Calculated properties

Q: What does vdW-DF3-opt1 give for the O7 Sr2 Ta2 (110) surface [C2/m] (5.6 Å film)?
A: The calculated lowest direct band-gap energy E_dir is 3.747 eV.
Experimentally, bulk O7 Sr2 Ta2 (Cmcm) has a band gap of 4.6 eV.

Task: estimate the PBEsol result for the S2 Sn1 Sr1 (100) surface [Pmn2₁] (10.4 Å film).
Answer: calculated lowest direct band-gap energy E_dir 0.786 eV

Task: estimate the HSE06 result for the Cd1 Cl6 Cs1 Sc1 (112̄0) surface [P312] (13.3 Å film).
Answer: calculated lowest direct band-gap energy E_dir 4.918 eV

Q: What does HISS give for the Al3 As1 Ga1 P3 (112̄0) surface [P3m1] (5.8 Å film)?
A: The calculated lowest direct band-gap energy E_dir is 2.195 eV.

Q: What does HISS give for the Cd3 S5 Zn2 (100) surface [C2] (13.4 Å film)?
A: The calculated lowest direct band-gap energy E_dir is 2.590 eV.

Task: estimate the r2SCAN+rVV10 result for the Br2 O2 Pb4 S1 (010) surface [C2/m] (6.1 Å film).
Answer: calculated lowest direct band-gap energy E_dir 1.639 eV

Q: What does PBEsol give for the O2 Rb1 Sb1 (001) surface [C2/c] (4.7 Å film)?
A: The calculated lowest direct band-gap energy E_dir is 2.425 eV.

Q: What does optB88-vdW give for Cl6 Pd1 Tl2 [Fm3̄m]?
A: The calculated lowest direct band-gap energy E_dir is 0.862 eV.

Task: estimate the HSE06 result for the Al2 In2 N1 P3 (112̄0) surface [P3m1] (3.8 Å film).
Answer: calculated lowest direct band-gap energy E_dir 3.017 eV

Task: estimate the HSE06 result for the (11-20) surface of CdHg3Se2Te2 [R3m] (4.5 Å film).
Answer: calculated lowest direct band-gap energy E_dir 2.076 eV

Q: What does HSE06 give for the (11-20) surface of Mg4CdTe5 [R3m] (9.1 Å film)?
A: The calculated lowest direct band-gap energy E_dir is 3.036 eV.

Q: What does r2SCAN give for the alpha-Ga₂O₃ (0001) surface [R3̄c] (4.5 Å film)?
A: The calculated lowest direct band-gap energy E_dir is 2.920 eV.
In experiments on bulk Ga2O3 (α (corundum), R-3c), the smallest direct gap is 5.3 eV.

Q: What does HSE06+D3 give for a two-dimensional structure of Pt2 Se5 Te1 Zr1 [Cm] (3 layers)?
A: The calculated lowest direct band-gap energy E_dir is 1.095 eV.

Q: What does LDA give for Br1 Na1 O2 S1 [P2₁/m]?
A: The calculated lowest direct band-gap energy E_dir is 1.619 eV.

Task: estimate the r2SCAN result for the Cd1 Pb3 Te4 (112̄0) surface [R3̄m] (11.2 Å film).
Answer: calculated lowest direct band-gap energy E_dir 1.002 eV

Q: What does HSE06+D3 give for In1 Sb1 Se1 [Pm]?
A: The calculated lowest direct band-gap energy E_dir is 1.716 eV.

Q: What does HSE06 give for the Cl6 Cs1 V1 (110) surface [F4̄3m] (17.7 Å film)?
A: The calculated lowest direct band-gap energy E_dir is 2.047 eV.

Q: What does HSE06 give for Al2 As1 P1 [I4̄2d]?
A: The calculated lowest direct band-gap energy E_dir is 2.150 eV.

Task: estimate the HSE06@PBE result for a sheet of Sn3S4Se2 [C2/m] (2 layers).
Answer: calculated lowest direct band-gap energy E_dir 1.638 eV

Q: What does r2SCAN+D3(BJ) give for Zr2S3Se [Pmn21]?
A: The calculated lowest direct band-gap energy E_dir is 1.174 eV.

Task: estimate the HSE06 result for the Ag2 B1 Ga1 S4 (100) surface [I4̄] (13.7 Å film).
Answer: calculated lowest direct band-gap energy E_dir 2.377 eV

Q: What does HISS+SOC give for a thin film exposing the (001) face of F1 N1 Sr2 (about 13 Å thick, with Cl for the outermost F)?
A: The calculated lowest direct band-gap energy E_dir is 2.593 eV.

Task: estimate the HSE06+D3(BJ) result for a two-dimensional structure of Ga1 In3 Se3 Te1 [Pm] (1 layer).
Answer: calculated lowest direct band-gap energy E_dir 2.481 eV

Task: estimate the PBEsol result for the Ga5 P3 Sb2 (010) surface [Imm2] (10.1 Å film).
Answer: calculated lowest direct band-gap energy E_dir 0.752 eV

Task: estimate the rVV10 result for a sheet of Mg2BrI3 [Pm] (1 layer).
Answer: calculated lowest direct band-gap energy E_dir 3.479 eV

Task: estimate the sX-LDA result for the Ce1 O4 Sr2 (100) surface [Pbam] (9.1 Å film).
Answer: calculated lowest direct band-gap energy E_dir 3.234 eV

Task: estimate the r2SCAN+rVV10 result for Ba2 Hf1 S2 Se2 [I4/mmm].
Answer: calculated lowest direct band-gap energy E_dir 0.963 eV

Q: What does HSEsol give for a sheet of Pt2S3Se [C2/m] (1 layer)?
A: The calculated lowest direct band-gap energy E_dir is 2.410 eV.

Task: estimate the HSE06 result for the O4 Ti1 Zr1 (110) surface [I4₁md] (4.7 Å film).
Answer: calculated lowest direct band-gap energy E_dir 5.466 eV
Measurements on bulk O4 Ti1 Zr1 (alloy, Pbcn) find a band gap of 3.65 eV (diffuse reflectance at room temperature).

Q: What does HSE06 give for the Cd1 Ge1 Se4 Tl2 (001) surface [I4̄2m] (6.7 Å film)?
A: The calculated lowest direct band-gap energy E_dir is 0.598 eV.
When bulk Cd1 Ge1 Se4 Tl2 (tetragonal, I-42m) is measured, the band gap is 1.71 eV.

Task: estimate the HSE06 result for the Ag2 Ge1 S4 Zn1 (010) surface [Pmn2₁] (13.9 Å film).
Answer: calculated lowest direct band-gap energy E_dir 2.143 eV
Measurements on bulk Ag2 Ge1 S4 Zn1 (tetragonal, I-42m) find a band gap of 2.5 eV.

Q: What does LDA give for the Ag1 Al1 Mg2 S4 (100) surface [I4̄2m] (14.2 Å film)?
A: The calculated lowest direct band-gap energy E_dir is 1.484 eV.